With r²SCAN+SOC, we obtain for the (001) face of orthorhombic Ca$_{2}$IrSr (Cmcm) (18.4 Å thin film) a calculated E$_{g}$ of 0.00 eV. With HSE, we obtain for rhombohedral PSr$_{2}$ (R-3m) a calculated E$_{g}$ of 0.00 eV. Calculations on the (110) face of monoclinic AuPd$_{8}$Sn$_{2}$ (C2/m) (7.8 Å thin film) with HSEsol yield a calculated E$_{g}$ of 0.00 eV. Calculations on tetragonal Ru$_{2}$TaTi (P4/mmm) with GGA-PBEsol yield a calculated E$_{g}$ of 0.00 eV. Calculations on the (11-20) surface of LaIrGe (P63/mmc) (8.5 Å film) with HSE yield a calculated E$_{g}$ of 0.00 eV. In experiments on bulk LaIrGe (tI12 (LaPtSi), I41md), the band gap is 0 eV (a metal, no gap). With HSE, we obtain for orthorhombic BaF$_{4}$Mg (Cmcm) a calculated E$_{g}$ of 9.21 eV. Experiment gives BaF4Mg (Cmc21) an optical gap of 9.5 eV (absorption onset from transmission and excitation spectra). With GGA-PBEsol, we obtain for orthorhombic Ir$_{2}$PtRu$_{3}$Sn$_{3}$Ti$_{3}$ (Imm2) a calculated E$_{g}$ of 0.00 eV. With HSE06+D3(BJ), we obtain for a sheet of ScSbS3 (P21/m) (2 layers) a calculated E$_{g}$ of 1.40 eV.